Within HSE06 hybrid DFT, GdNbO4 (C2/c) is found to have a computed smallest valence-to-conduction band separation at the same k-point of 5.38 eV. In the lab, it shows a band gap of 4.93 eV (monoclinic fergusonite, powder, UV-vis diffuse reflectance). Be3SeS2 (Cmc21) was studied in HSE06 hybrid DFT, where its computed smallest valence-to-conduction band separation at the same k-point equals 3.94 eV, its computed E_gap with SO coupling equals 3.68 eV, its crystallographic density D_x equals 3.09 g/cm3 and its energy relative to competing phases equals 23 meV/atom. Within r2SCAN+rVV10, Ag3TaF8 (P1) is found to have a magnetization M of 0.00 μB per atom. Ni8C (C2/m) was studied in DFT (PBEsol) (remark: the magnetic order is undecided), where its largest atom-resolved magnetic moment equals 0.68 Bohr magnetons, its magnetization equals 0.41 T, its absolute value of the spin polarization at E_F equals 65 % and its E(lowest non-FM order) − E(FM) equals -1 meV per magnetic atom. Rb2SrB3CN2 (C2) was studied in r2SCAN+rVV10, where its cell volume per atom equals 26.3 Å^3/atom. Within r2SCAN+rVV10, ThCdAs2 (P3m1) is found to have a formation enthalpy of -0.85 eV/atom. PbBi25MnThSe18S3 (P1) was studied in r2SCAN+rVV10, where its energy relative to competing phases equals 50 meV/atom and its DOS at the Fermi level equals 0.14 per eV per atom. RuMo2Te4 (P-1) was studied in the study of doping limits (r2SCAN+rVV10, against HSE06's band edges), where its p-type dopability limit above the valence band edge equals -0.65 eV and its n-type Fermi-level limit below E_C equals -0.06 eV. Within HSE06+D3, HgCdSO3F4 (P2_1) is found to have a computed band gap E_g of 2.70 eV. Within r2SCAN meta-GGA, SrZrTiTaN4 (R3m) is found to have a Wulff-shape surface energy Σγ_hkl A_hkl/ΣA_hkl of 1.09 J/m^2, a percentage of total facet area from the dominant form in the equilibrium morphology of 80 %, a flatness of the equilibrium crystal habit of 1.16, a Wulff shape elongation of 1, a particle sphericity from the Wulff construction of 0.84 and a nanoparticle formation energy (size 5 nm) of -1.401 eV/atom. Within HSE06 hybrid DFT, Na2Sr3(O2)4 (C2/c) is found to have a computed smallest valence-to-conduction band separation at the same k-point of 4.63 eV, a computed E_gap with SO coupling of 4.63 eV, a crystallographic density D_x of 3.88 g/cm3 and an energy relative to competing phases of 13 meV/atom. Within the study of a defect (r2SCAN+rVV10, against HSE06's band edges), the Li_Zn defect in ZnTeO3 (zinc tellurite) (Pnma) is found to have an energy of formation of the defect with the Fermi energy at the gap centre, in the growth limit that favours it of -0.37 eV. Within r2SCAN meta-GGA, Li4Sc3Zr7Ir8Cu3Sn6Sb4 (Pm) is found to have a magnetization M of 0.00 μB per atom. Ag4SnGe3P4H12I12 (P1) was studied in HSE06 hybrid DFT, where its magnetization M equals 0.00 μB per atom. K2BaV2(PO4)4 (P-1) (element: Li) was studied in r2SCAN+U, where its computed E_g after Li filling equals 1.66 eV. the (011) Rh7CuGe8 surface (Pm) was studied in r2SCAN meta-GGA (remark: on the first side of (011), next to Cu and Rh), where its r2SCAN dissociative adsorption energy of H2 (adjacent fragments) equals -0.26 eV. Within r2SCAN+rVV10, Mg2Hf3Se8 (P2_13) is found to have a magnetization M of 0.00 μB per atom. Within r2SCAN meta-GGA, the (001) surface of ThNH (P4/nmm) is found to have a surface energy σ of 0.88 J/m^2. Within r2SCAN+rVV10, Bi31MoAs16S32 (Pm) (remark: the magnetic order is undecided) is found to have a largest atom-resolved magnetic moment of 1.76 Bohr magnetons, a magnetization of 0.02 T and an E(lowest non-FM order) − E(FM) of 0.0 meV per magnetic atom. Within optB86b-vdW, tetradymite-type Sb2Te2Se is found to have a cell volume per atom of 30.9 Å^3/atom. Measurements on it find a volume of 30.32 Å³/atom (302 K, diffraction). Within r2SCAN+rVV10, Ca7YCu6O12Cl4 (Amm2) is found to have a largest atom-resolved magnetic moment of 0.39 Bohr magnetons, a magnetization of 0.00 T and an absolute value of the spin polarization at E_F of 0.00 %. Mn4AlBi2Sb2 (P4_2/m) was studied in r2SCAN meta-GGA, where its magnetization M equals 1.67 μB per atom. Within r2SCAN+rVV10, Hg2Zn2Se3S (Pc) is found to have a hydrogenic donor binding energy of 4.9 meV, an effective Bohr radius of a hydrogenic donor of 104.0 angstrom and a static permittivity ε_s in the screened Coulomb potential of a point charge of 14.1. Within r2SCAN+rVV10, CsPdGa4Ge2 (P4/mmm) is found to have a crystallographic density D_x of 6.58 g/cm3, a cohesive energy E_c of 3.38 eV/atom and a DOS at the Fermi level of 0.366 per eV per atom. Within HSE06 hybrid DFT, SrZn2N2 (Pnma) (remark: another defect is cheaper) is found to have a minimum swap energy ΔE_swap over pairs of unlike atoms of 3.01 eV. Ag2CdSiTeSe3 (Cm) was studied in HSE06 hybrid DFT, where its computed band gap E_g equals 1.21 eV. Within r2SCAN meta-GGA, Hf2ZnSb3 (P-4m2) is found to have a bulk modulus B_0 of 98 GPa. Within r2SCAN meta-GGA, Hf3AsN3 (R3m) is found to have a magnetization M of 0.00 μB per atom. Mg3Al2N4 (C2/c) was studied in HSE06 hybrid DFT, where its computed smallest valence-to-conduction band separation at the same k-point equals 4.13 eV, its crystallographic density D_x equals 3.14 g/cm3 and its energy relative to competing phases equals 96 meV/atom. Measurements on Mg3Al2N4 (hexagonal) find a density of 3.05 g/cm³. Within r2SCAN meta-GGA, CrTiO5 (Cc) is found to have a formation enthalpy of -2.36 eV/atom. Within r2SCAN meta-GGA, ScMnB4 (Cmmm) is found to have a computed band gap E_g of 0.00 eV. the (10-12) ZnAl2 surface (P-3m1) was studied in r2SCAN meta-GGA, where its electron work function equals 4.14 eV.